Computed values

Q: What does evGW0@r²SCAN give for cyclododecasulfur (elemental sulfur) (+0.8% biaxial strain in the (010) plane)?
A: The computed lowest direct band-gap energy E_dir is 4.038 eV.

Q: What does DFT (PBEsol) give for orthorhombic VFeCoRh (space group Pmmm)?
A: The N(E) within ~0.2 eV of EF is 0.852 states/eV per atom, the Fermi velocity averaged over the Fermi surface is 3.337 10⁵ m/s, the near-EF spin polarization is -9.51 %, the shear modulus (VRH average) is 146.2 GPa, the VRH-averaged elastic modulus E is 365.6 GPa and the maximum atom-resolved spin moment is 1.594 μ_B.

Task: estimate the r²SCAN+D3(BJ)-ATM result for monoclinic C10H4Cl2N4S4 (space group P21/c).
Answer: computed lowest direct band-gap energy E_dir 1.536 eV

Task: estimate the DFT (r2SCAN) result for tetragonal YCuSi (space group P4/nmm) (at 6 GPa).
Answer: cell parameter a 4.011 Å, unit-cell parameter c 6.479 Å, ρ 5.751 g/cc, average nearest-neighbor distance 2.600 Å, distance from silicon to the closest atom in its first coordination shell 2.459 Å and longest center-to-vertex distance in the Si coordination polyhedron 2.459 Å

Q: What does HSE06+D3(BJ) give for monoclinic PdGeSe4 (space group P2/m) (+3% biaxial strain in the (100) plane)?
A: The computed VBM–CBM gap is 0.00 eV.

Task: estimate the rMS-RPBEl result for InAl3STe5 (space group Cm).
Answer: computed VBM–CBM gap 1.04 eV

Q: What does DFT (PBEsol) give for Eu2CuAu3Sn4 (space group C222)?
A: The atomic volume is 23.2 Å³/atom.

When LiTaO3 (R3c) is measured, the volume is 10.56 Å³/atom (diffraction).
Q: What does PET-OMAD-S (machine-learned potential) give for LiNbO3-type lithium metatantalate?
A: The atomic volume is 10.5 Å³/atom.

Task: estimate the DFT (r2SCAN) result for hexagonal Ba3As2Bi (space group P-62m).
Answer: elastic Debye temperature θD 163.7 K

Experimentally, CO2 (Pa-3) has a volume of 14.82 Å³/atom (150 K, diffraction).
Q: What does HSE06+D3 give for carbon dioxide-III (remark: doubtful: two programs disagree under rVV10)?
A: The atomic volume is 15.2 Å³/atom.

Q: What does hybrid DFT (HSE06) give for rhombohedral Ru4Si3Ge (space group R3) (+2.4% uniaxial strain along [1-100])?
A: The computed VBM–CBM gap is 0.60 eV.

Q: What does hybrid DFT (HSE06) give for monoclinic SrYF5 (space group C2/c)?
A: The computed VBM–CBM gap is 9.46 eV.